Simulation summary

Task: estimate the LAK result for MnSe2O6 (P21/c, monoclinic) (uniaxially strained by +1.5% along [001]).
Answer: harmonic mean of the directional hole effective masses 2.913 m0 and maximum spin magnetic moment on a single atom 2.892 Bohr magnetons

Task: estimate the GGA-PBE result for GaSb (Pa-3).
Answer: N(E) within ~0.4 eV of E_F 0.172 states/eV per atom

Q: What does GGA-PBE give for InAlN2 (Pna21)?
A: The density is 5.400 g cm⁻³, the average nearest-neighbour interatomic distance is 1.970 Å, the lattice constant a is 5.762 Å, the lattice parameter b is 6.698 Å, the c lattice constant is 5.412 Å and the minimum pair distance r_min around In sites is 2.171 Å.

Q: What does GGA-PBE give for Rb3Bi (Fm-3m) (at 2 GPa)?
A: The CBM effective mass is 0.08 m0.

Q: What does SevenNet-l3i5 (machine-learned potential) give for Nb2KNaO6 (R3, rhombohedral)?
A: The Hill-averaged shear modulus G_H is 22.16 GPa, the Young's modulus (Voigt–Reuss–Hill average) is 62.16 GPa, the C11 is 185.4 GPa, the C12 is 76.90 GPa, the C13 is 62.19 GPa and the C33 is 182.8 GPa.
Measurements on K0.5Na0.5NbO3 (alloy, Amm2) find a Young's modulus of 102 GPa (298 K, poled ceramic, constant field). Measurements on Nb2KNaO6 (alloy, Amm2) find a shear modulus of 54.6 GPa (ultrasonic interferometry at 2.7-10.8 GPa).

Q: What does MACE-MPA-0 (machine-learned potential) give for Cd4Sc (I4/m, tetragonal) (uniaxially strained by -2% along [001])?
A: The volume is 22.0 Å3/atom.

Task: estimate the PBE+D3(BJ) result for PtTiS4 (P2/m, monoclinic).
Answer: B_0 46 GPa

Q: What does GGA-PBE give for YTaC2 (R-3m)?
A: The volume is 13.1 Å3/atom.

Task: estimate the PET-MAD-S 1.6+D3(BJ) (machine-learned potential) result for ordered W0.75Mo0.25S2 (Imm2, orthorhombic) (under biaxial strain of -3% in the (010) plane).
Answer: volume 17.0 Å3/atom

Q: What does LDA give for ordered Ga0.25Al0.75As (Cm, monoclinic)?
A: The volume is 22.4 Å3/atom.

Q: What does GGA-PBE give for Ba4CaZr5O15 (Cmmm) (-1% uniaxial strain along [001])?
A: The d_max from Ba to its first coordination shell is 3.104 Å and the avg. transverse strain ε_T is 0.212 %.

Q: What does PET-MAD-S 1.6 (machine-learned potential) give for ordered W0.5Mo0.5O3 (P4/mmm, tetragonal)?
A: The lowest zone-center optical phonon frequency (negative if imaginary) is -345.0 cm^-1.

Q: What does SevenNet-0+D3(BJ) (machine-learned potential) give for ordered Zn0.5Hg0.5I2 (P-4m2, tetragonal) ([100] axis strained by -2.4%, remaining dimensions unchanged)?
A: The E_strain is 2.242 meV/atom and the uniaxial normal stress (compression negative) is -0.810 GPa.

Q: What does LDA+U give for Zn4Te3Se (P-43m)?
A: The harmonic mean of the directional hole effective masses is 0.187 m0.

Task: estimate the GGA-PBEsol result for MoRuCN (P-6m2, hexagonal) (under 2 GPa pressure).
Answer: N(E) within ~0.2 eV of E_F 0.678 states/eV per atom

Q: What does GGA-PBEsol give for alpha-LiFeO2-type lithium indium oxide (under biaxial strain of -2.4% in the (001) plane)?
A: The volume is 10.9 Å3/atom.

Q: What does GGA-PBEsol give for VHfN2 (P-6, hexagonal)?
A: The E_form is -1.39 eV/atom.

Task: estimate the PET-MAD-S 1.6 (machine-learned potential) result for KAg2PS4 (I-42m) (+3% biaxial strain in the (100) plane).
Answer: volume 23.3 Å3/atom
Experimentally, unstrained KAg2PS4 (I-42m) has a volume of 22.56 Å³/atom (diffraction).

Task: estimate the MS2 result for ScFeLa2O6 (P4/mmm, tetragonal).
Answer: N(E) within ~0.2 eV of E_F 0.288 states/eV per atom and spin polarization around the Fermi energy -99.94 %

Q: What does GGA-PBEsol give for Li4NCl (R-3m, rhombohedral)?
A: The CBM effective mass is 0.42 m0.

Task: estimate the AM05 result for B2NAs (R3m, rhombohedral).
Answer: N(E) within ~0.2 eV of E_F 0.057 states/eV per atom

Q: What does PET-OMAD-S (machine-learned potential) give for HfZrTiGeO8 (I-4) (+3% biaxial strain in the (001) plane)?
A: The volume is 10.8 Å3/atom.

Q: What does SCAN give for rhenium ditelluride (R3m, rhombohedral) (remark: doubtful: it includes the strain energy of another functional's geometry)?
A: The E_form is 0.20 eV/atom.

Q: What does rigid-ion Morse (force field) give for spinel zinc orthostannate (Fd-3m, cubic)?
A: The volume is 11.2 Å3/atom.

Task: estimate the GGA-PBEsol result for SnZrHf2O8 (P-4m2, tetragonal).
Answer: theoretical band gap 2.61 eV

Q: What does GGA-PBE give for AlB2N3 (Cm) (+2% uniaxial strain along [001])?
A: The E_strain is 2.030 meV/atom and the uniaxial normal stress (compression negative) is 4.054 GPa.

Task: estimate the GGA-PBEsol result for Cd2BaP2 (P-3m1, trigonal) (under biaxial strain of +1.6% in the (0001) plane).
Answer: harmonic mean of the directional hole effective masses 0.126 m0

Task: estimate the PET-MAD-S 1.6+D3(BJ) (machine-learned potential) result for AlB7N8 (Cm, monoclinic).
Answer: volume 9.5 Å3/atom

Q: What does LDA give for GeSn4C (Imm2, orthorhombic)?
A: The N(E) within ~0.2 eV of E_F is 0.307 states/eV per atom.

Q: What does GGA-PBE give for Ti4AlN3 (P63/mmc) (remark: without LO-TO splitting)?
A: The highest phonon wavenumber at q = 0 (without LO–TO splitting) is 596 cm^-1.
When Ti4AlN3 (P63/mmc) is measured, the highest zone-centre phonon is 592 cm⁻¹ (300 K, Raman scattering).

Task: estimate the MACE-MPA-0 (machine-learned potential) result for Pd3Co11 (P3m1, trigonal) (remark: without LO-TO splitting).
Answer: highest phonon wavenumber at q = 0 (without LO–TO splitting) 259 cm^-1

Q: What does PBE+D3 give for BiCuSe2 (Pmmn, orthorhombic) (under biaxial strain of +0.8% in the (010) plane)?
A: The N(E) within ~0.2 eV of E_F is 0.235 states/eV per atom.